We ran evGW@r²SCAN on tetragonal AgCrLiO4 (I-4, No. 82) (+3.6% [001] uniaxial strain) and found that its calculated smallest direct gap is 5.739 eV and its median energy of the optical transitions is 9.612 eV.
We ran evGW0@r²SCAN on tetragonal GeHfO8Zr2 (I4/mmm, No. 139) and found that its calculated smallest direct gap is 0.915 eV and its median energy of the optical transitions is 9.089 eV.
When rhombohedral GeS3Zn (R-3, No. 148) is calculated with N12-SX, the calculated smallest direct gap is 2.162 eV.
We ran DFT-HSE06 on InAl6P7 (R3m) (-1% uniaxial strain along [11-20]) and found that its calculated smallest direct gap is 2.862 eV, its energy relative to the unstrained cell is 0.879 meV/atom and its uniaxial stress, positive in tension is -1.317 GPa.
When 2H-AlCuO2 (P6_3/mmc, No. 194) ([1-100], [0001] shear strain component = +4.5%) is calculated with DFT-PBEsol, the calculated smallest direct gap is 2.544 eV.
When monoclinic C6H3Cl2NO2 (P2_1/m, No. 11) (at p = 4 GPa) is calculated with GW (G0W0@r²SCAN), the calculated smallest direct gap is 4.606 eV.
We ran DFT (LDA) on monoclinic Pb4SSe3 (C2/m, No. 12) and found that its calculated smallest direct gap is 0.274 eV.
We ran HSE06+D3 on monoclinic C6Cl2N2S4 (P2_1/c, No. 14) (+1.2% biaxial strain parallel to (001)) and found that its calculated smallest direct gap is 1.588 eV and its hole mass (harmonic mean over directions) is 4.181 m_e.
We ran CAM-B3LYP on monoclinic Br2IPb (C2/m, No. 12) and found that its calculated smallest direct gap is 3.980 eV.
We ran DFT-r2SCAN on orthorhombic BaCd3O4 (Cmmm, No. 65) (remark: doubtful: the gap is so narrow that the bands may be crossed or inverted) and found that its calculated smallest direct gap is 0.204 eV.
When rhombohedral Br6CdK2Sn (R3, No. 146) is calculated with DFT-HSE06, the calculated smallest direct gap is 3.040 eV and the hole mass (harmonic mean over directions) is 0.809 m_e.
We ran vdW-DF2 on tetragonal S4SnZr (P-4m2, No. 115) (-3% [001] uniaxial strain) and found that its calculated smallest direct gap is 1.002 eV.
When tetragonal CdHg2Te4Zn (P-4m2, No. 115) is calculated with DFT-HSE06, the calculated smallest direct gap is 0.755 eV, the shear modulus (Hill average) is 16.97 GPa, the Young's modulus (Hill average) is 44.86 GPa, the elastic constant C11 is 68.80 GPa, the elastic constant C12 is 21.90 GPa and the elastic constant C13 is 34.95 GPa.
We ran DFT-r2SCAN on cubic In2O7Si2 (Fd-3m, No. 227) ([001], [110] shear strain component = +3.6%) and found that its calculated smallest direct gap is 3.158 eV.
We ran B3LYP on rhombohedral CdLa2O6Pt (R-3, No. 148) and found that its calculated smallest direct gap is 3.813 eV.
When rhombohedral Ca6N6OW2 (R-3, No. 148) (at p = 3 GPa) is calculated with AM05, the calculated smallest direct gap is 1.503 eV.
When tetragonal KLi4Rb3Te4 (I4mm, No. 107) is calculated with DFT-HSE06, the calculated smallest direct gap is 3.139 eV.
When orthorhombic BiO2SeY (Cmcm, No. 63) is calculated with DFT-HSE06, the calculated smallest direct gap is 2.835 eV and the hole mass (harmonic mean over directions) is 0.563 m_e.
When monoclinic Mo3O12W (Cm, No. 8) (under biaxial strain of +3% in the (001) plane, other dimensions fixed) is calculated with rev-vdW-DF2, the calculated smallest direct gap is 1.918 eV.
When orthorhombic B3InN4 (Amm2, No. 38) (under biaxial strain of +1.5% in the (010) plane, other dimensions fixed) is calculated with DFT-HSE06, the calculated smallest direct gap is 2.070 eV, the hole mass (harmonic mean over directions) is 0.747 m_e, the energy relative to the unstrained cell is 8.379 meV/atom and the mean in-plane stress, positive in tension is 9.178 GPa.
When triclinic C4H6N2Se4 (P-1, No. 2) (at p = 1 GPa) is calculated with LC-ωPBE, the calculated smallest direct gap is 5.815 eV.
We ran r²SCAN+D3(BJ) on triclinic C12H24N2S2 (P-1, No. 2) and found that its calculated smallest direct gap is 2.254 eV.
We ran vdW-DF-cx on triclinic Ag2Mo2O7 (+2% biaxial strain parallel to (100)) and found that its calculated smallest direct gap is 2.124 eV. Experimentally, unstrained Ag2Mo2O7 (P-1) has a smallest direct gap of 2.71 eV (diffuse reflectance).
We ran GW (G0W0@r²SCAN) on Sb2Te3 (P-3m1) (+3% uniaxial strain along [1-100]) and found that its calculated smallest direct gap is 0.489 eV.
We ran DFT-PBEsol on cubic CsF6Rb2Y (Fm-3m, No. 225) and found that its calculated smallest direct gap is 5.380 eV.
We ran sX-LDA on tetragonal AgGa2PSe2 (I-4m2, No. 119) and found that its calculated smallest direct gap is 1.090 eV.
We ran DFT (LDA) on BeTe (F-43m) and found that its calculated smallest direct gap is 3.614 eV. Experimentally, BeTe (F-43m) has a smallest direct gap of 4.2 eV.
We ran HSEsol on kesterite-type Cu2Se4SnZn and found that its calculated smallest direct gap is 0.707 eV. Experimentally, Cu2Se4SnZn (I-4) has a band gap of 1.0 eV (tetragonal).
When C16H12N8O2 (P-1) is calculated with SCAN+rVV10, the calculated smallest direct gap is 2.246 eV.
When rhombohedral CaF6Si (R-3, No. 148) (+2% [0001] uniaxial strain) is calculated with GLLB-SC, the calculated smallest direct gap is 13.87 eV.
When monoclinic SSeW (Pm, No. 6) (+2.25% [001] uniaxial strain) is calculated with HSE06@PBE, the calculated smallest direct gap is 1.721 eV. Experimentally, SSeW (alloy, P63/mmc) has an optical gap of 1.77 eV (1 layer, micro-photoluminescence peak).
When trigonal Cd2Hg4S5Se (P3m1, No. 156) is calculated with DFT-HSE06, the calculated smallest direct gap is 0.707 eV.